| crystal | symmetry | system | functional | remark | result | experimental value |
|---|---|---|---|---|---|---|
| Sc₄Al₃N₇ | No. 166 | R-3m order with 43% unlike pairs | DFT-r2SCAN | - | formation energy per atom -1.8 eV atom⁻¹ | - |
| monoclinic nickel diphosphide | - | +1.6% biaxial strain in the (100) plane, other dimensions held | GW (G₀W₀@PBE) | doubtful: the k-points may have missed a band edge, or a crossing of bands | theoretical band gap 0.6 eV | unstrained NiP2 (C2/c): band gap = 0.73 eV (optical absorption edge at room temperature) |
| alpha-magnesium | - | - | DFT (LDA) | - | ⟨vF⟩ 10.04 10⁵ m/s | - |
| ZrOTe | I-4m2 | - | DFT-PBEsol | - | density of states N(E) averaged over approximately EF ± 0.2 eV 0.192 states/eV per atom | - |
| anatase-type tin dioxide | - | - | DFT-PBEsol | - | elastic constant C33 198.7 GPa; elastic constant C44 36.66 GPa; Poisson's ratio (Voigt–Reuss–Hill average) 0.353; longitudinal wave speed cL in a polycrystal 6.008 km s⁻¹; transverse wave speed cT in a polycrystalline solid 2.865 km s⁻¹; θD from the mean sound velocity 400.1 K | SnO2 (P42/mnm): Poisson's ratio = 0.291 (polycrystal, 293 K), transverse speed of sound = 3.81 km/s; SnO2 (rutile, P42/mnm): longitudinal speed of sound = 7.14 km/s (polycrystal), Debye temperature = 563 K |
| lead metastannate | No. 99 | on the lattice of PbTiO3 | DFT (LDA) | - | directionally averaged hole effective mass (harmonic mean) 0.673 m_e | - |
| Ni | Im-3m | at 5 GPa | PET-MAD-S 1.6 (machine-learned potential) | - | V/N 10 Å³/atom | Ni (Fm-3m) at ambient pressure: volume = 10.94 Å³/atom (293 K, diffraction) |
| Zn₆S₂Se₃Te | No. 156 | - | DFT (LDA) | - | V/N 21 Å³/atom | - |
| FeCoO₂ | No. 123 | +1.5% biaxial strain in the (001) plane | DFT-PBE | not the ground state | density of states N(E) averaged over approximately EF ± 0.2 eV 0.857 states/eV per atom; ⟨vF⟩ 1.393 10⁵ m/s; degree of spin polarisation around EF -86.84 %; max. atomic spin moment ms 3.505 μB | - |
| MgZn₂O₃ | No. 156 | at 8 GPa | HSE06@PBE | - | theoretical band gap 3.2 eV | MgZn2O3 (alloy, P63mc): band gap = 3.99 eV (film, optical transmission) |
| CrMn₃O₈ | No. 12 | +0.8% uniaxial strain along [001] | DFT-PBE | - | magnetization M 0.1 Bohr magnetons per atom | - |
| Sr₂WO₄ | No. 139 | - | DFT-PBEsol | - | density of states N(E) averaged over approximately EF ± 0.2 eV 0.326 states/eV per atom | - |
| InAl3N3As | P3m1 | - | optB88-vdW | - | V/N 15 Å³/atom | - |
| MgLaInO4 | I4mm | - | DFT-r2SCAN | - | mass per unit volume 6.426 g cm⁻³; average distance from each atom to its closest neighbor 2.012 angstrom; length of lattice vector a 3.850 angstrom; cell length c 11.92 angstrom; average nearest-neighbor distance at the 9-coordinate In site 2.550 angstrom | - |
| MgHgZnTe₃ | No. 8 | - | AM05 | doubtful: it includes the strain energy of another functional's geometry | relative energy vs. the P3m1 ordering with 33% heteroatomic pairs 0.828 meV/atom | - |
| SnGe7SSe7 | Pm | -0.75% uniaxial strain along [001] | rVV10 | - | directionally averaged hole effective mass (harmonic mean) 0.458 m_e | - |
| germanium dioxide | No. 20 | - | DFT (LDA) | doubtful | directionally averaged hole effective mass (harmonic mean) 3.040 m_e | - |
| NdGa₃ | No. 221 | -1.6% biaxial strain in the (001) plane | WC | - | density of states N(E) averaged over approximately EF ± 0.4 eV 1.437 states/eV per atom; max. atomic spin moment ms 3.178 μB | - |
| HfSnO₄ | No. 65 | +1.6% biaxial strain in the (010) plane, other dimensions held | GW (G₀W₀@PBE) | - | theoretical minimum direct band gap 3.635 eV | - |
| RuCu | P-6m2 | - | DFT-PBE | - | formation energy per atom 0.3 eV atom⁻¹ | - |
| Ge2SbGaTe5 | P3m1 | -1.6% biaxial strain in the (0001) plane | rev-vdW-DF2 | - | density of states N(E) averaged over approximately EF ± 0.2 eV 0.335 states/eV per atom; strain energy per atom 3.347 meV/atom; avg. in-plane stress (+ = tension) -1.174 GPa | - |
| ReO3-type tungsten trioxide | - | - | WC | - | V/N 14 Å³/atom | WO3 (P21/c): volume = 13.22 Å³/atom (diffraction) |
| RbFeCl4 | P4/mmm | - | DFT-HSE06 | - | magnetization M 0.0 Bohr magnetons per atom | - |
| diamond (carbon) | - | -2% biaxial strain in the (001) plane | DFT (LDA) | - | V/N 5 Å³/atom | unstrained C (Fd-3m): volume = 5.67 Å³/atom (323 K, diffraction) |
| PbSi2Ge3 | C222 | +3% biaxial strain in the (010) plane | DFT-PBE | - | density of states N(E) averaged over approximately EF ± 0.4 eV 0.111 states/eV per atom; strain energy per atom 12.88 meV/atom; avg. in-plane stress (+ = tension) 2.619 GPa | - |
| Mn₃SnN | No. 166 | +1.5% biaxial strain in the (0001) plane | LAK | - | magnetization M 0.0 Bohr magnetons per atom | unstrained Mn3SnN (perovskite, Pm-3m): saturation moment per atom = 0.396 μB (ferromagnetic, per Mn atom) |
| GeGa2Te4 | R-3m | +1.6% biaxial strain in the (0001) plane | DFT (LDA) | doubtful | strain energy per atom 3.806 meV/atom | - |
| Ba3FeTa2O9 | C2/m | - | PBE+U | - | max. atomic spin moment ms 3.750 μB | - |
| 14H-silicon carbide | - | - | DFT-PBE | - | V/N 10 Å³/atom | volume = 10.35 Å³/atom (diffraction) |
| 1T-titanium diselenide | - | at 1 GPa | PBE+D3(BJ) | - | V/N 20 Å³/atom | TiSe2 (P-3m1) at ambient pressure: volume = 21.60 Å³/atom (diffraction) |
| TiTaS₄ | No. 65 | - | DFT-PBEsol | - | V/N 19 Å³/atom | - |
| LiBiI₄ | No. 74 | +0.5% biaxial strain in the (001) plane | DFT-PBE | - | theoretical band gap 1.7 eV | - |